| Compound | Symmetry | System | Functional | Remark | Result | experiment |
|---|---|---|---|---|---|---|
| PtGe2 | I4/mmm | - | PET-OMAD-S (machine-learned potential) | - | energy relative to the Pnnm structure 367.7 meV/atom | - |
| ordered Mg₀.₅Zn₀.₅O | Pm | - | r2SCAN | - | volume 11.8 Å³ per atom | - |
| WMoTe4 | P-6m2 | +1.6% biaxial strain in the (0001) plane | GW (G0W0@PBE) | - | calculated band gap 0.95 eV | - |
| schuetteite (Hg₃SO₆) | P3₁21 | -1.2% (0001) biaxial strain | rev-vdW-DF2 | - | electron effective mass 0.40 electron masses | - |
| InAl5As6 | P3m1 | +2.4% shear strain between [1-100] and [11-20] | PBEsol | - | lowest optical phonon at the zone centre (negative if imaginary) 34.88 cm⁻¹ | - |
| KO | P-62m | - | PBEsol | - | electron effective mass 0.84 electron masses | - |
| TaBa₂ScO₆ | P4/mmm | P4/mmm-ordered, unlike-pair fraction 67% | PW91 | - | energy relative to the Pmm2 order -34.85 meV/atom | - |
| Ru₂PbSrO₆ | I-42m | -1% (110) biaxial strain | PBEsol | - | density of states within about 0.2 eV of the Fermi level 0.582 states/eV per atom; spin polarisation near the Fermi level -21.55 %; largest spin moment on one atom 0.749 μB; energy relative to the unstrained cell 2.727 meV/atom; mean in-plane stress, positive in tension -3.306 GPa | - |
| ZrPbO₃ | Amm2 | -1.5% [010] uniaxial strain | PBEsol | without LO-TO splitting | highest zone-center phonon 572 cm⁻¹ | - |
| WSiC2 | P3m1 | - | TPSS | doubtful: it includes the strain energy of another functional's geometry | formation energy 0.17 eV per atom | - |
| Cs2Sn2Cl3Br3 | P-4m2 | - | PBE | - | calculated band gap 0.80 eV | CsSnCl1.5Br1.5 (alloy, Pm-3m): band gap 2.26 eV (diffuse reflectance) |
| ordered Si₀.₅Ge₀.₁₂₅Sn₀.₃₇₅ | Cmm2 | +0.8% (001) biaxial strain | r2SCAN | - | lattice constant a 8.304 Å; lattice constant b 8.413 Å; lattice constant c 5.893 Å; density 4.365 g/cm³; mean distance to the nearest neighbour 2.498 Å; shortest distance from Ge to its first shell of neighbours 2.465 Å | - |
| ordered SnS₁.₅Te₀.₅ | R-3m | -1% [11-20] uniaxial strain | PET-OMAD-S (machine-learned potential) | - | volume 25.0 Å³ per atom | - |
| Sb₂Te₂Se | - | two-dimensional crystal | PBEsol | - | lattice constant a 4.161 Å; lattice constant b 9.647 Å; mean distance to the nearest neighbour 2.815 Å; height between the outermost atoms 6.613 Å; shortest distance from Se to its first shell of neighbours 2.625 Å; longest distance from Se to its first shell of neighbours 3.113 Å | - |
| GeS₂ | Pa-3 | - | PBE+D3(BJ) | - | bulk modulus 84 GPa | GeS2 (amorphous): bulk modulus 13.5 GPa |
| In₄AuCo | R-3m | +2.4% (10-10) biaxial strain | rSCAN | - | density of states within about 0.2 eV of the Fermi level 0.576 states/eV per atom; energy relative to the unstrained cell 8.980 meV/atom; mean in-plane stress, positive in tension 2.777 GPa | - |
| TaNbAsP | Pmm2 | -1.5% biaxial strain in the (001) plane | r2SCAN | - | volume 16.4 Å³ per atom | - |
| MnFeB₂ | Amm2 | - | r2SCAN | - | calculated band gap 0.00 eV | - |
| In₂ScP₂Sb | P-6m2 | - | PBE+D3(BJ) | - | volume 28.9 Å³ per atom | - |
| Al₃Sc₂BN₆ | Cm | - | SevenNet-0 (machine-learned potential) | - | lowest optical phonon at the zone centre (negative if imaginary) -441.3 cm⁻¹ | - |
| ordered MoSe₀.₂₅Te₁.₇₅ | Pm | -0.8% (001) biaxial strain | rev-vdW-DF2 | - | volume 24.5 Å³ per atom | - |
| ordered Cd₀.₅Zn₀.₅S | R3m | -1.5% biaxial strain parallel to (10-10), zero out-of-plane strain | Stillinger-Weber (force field) | - | energy relative to the unstrained cell 6.137 meV/atom; mean in-plane stress, positive in tension -3.077 GPa | - |
| NiPtFeMn | Pmmm | uniaxial strain ∥ [001]: +3%, transverse dimensions constant | PBEsol | - | magnetic moment 0.00 μB per atom | - |
| 8H-SiC | P6₃mc | -4.5% [0001] uniaxial strain | GFN1-xTB (tight binding) | - | electron effective mass 0.54 electron masses | unstrained SiC (phase not stated): electron mass 0.6 m_e (mean value) |